{"formula": "gamma-InSe", "sg": "R3m", "case": "-3% uniaxial strain along [1-100]", "xc": "GW (G₀W₀@HSE06)", "calculated electronic band gap [eV]": 1.78, "experiment": "unstrained InSe (R3m): band gap = 1.26 eV (300 K, Photoluminescence)"}
{"formula": "trigonal TlMgScCl₆", "sg": "P312, no. 149", "xc": "PET-OMat-S (machine-learned potential)", "G_VRH [GPa]": 7.64, "Young's modulus (Voigt–Reuss–Hill average) [GPa]": 20.09, "elastic tensor component C11 [GPa]": 39.27, "elastic tensor component C12 [GPa]": 17.12, "elastic tensor component C13 [GPa]": 12.00, "elastic tensor component C33 [GPa]": 17.86}
{"formula": "cubic Gd₃ScO", "sg": "Pm3̄m, no. 221", "xc": "MACE-MPA-0 (machine-learned potential)", "remark": "not the ground state; without LO-TO splitting", "top zone-centre optical mode [1/cm]": 315}
{"formula": "Nb3Rh2Pt", "sg": "P4/mmm", "xc": "DFT (r2SCAN)", "calculated electronic band gap [eV]": 0.00}
{"formula": "monoclinic V₃IrPt₂", "sg": "C2/m, no. 12", "xc": "DFT (r2SCAN)", "formation enthalpy [eV per atom]": -0.61}
{"formula": "La3Y3InGa2Ge3", "sg": "C2", "xc": "DFT (PBEsol)", "remark": "without LO-TO splitting", "top zone-centre optical mode [1/cm]": 194}
{"formula": "In", "sg": "I4/mmm", "case": "+2% uniaxial strain along [001]", "xc": "DFT (r2SCAN)", "volume per atom [Å³ per atom]": 26.3, "experiment": "unstrained In (I4/mmm): volume = 26.14 Å³/atom (diffraction)"}
{"formula": "In4BN2Sb3", "sg": "R3m", "xc": "PET-OMat-S (machine-learned potential)", "volume per atom [Å³ per atom]": 22.7}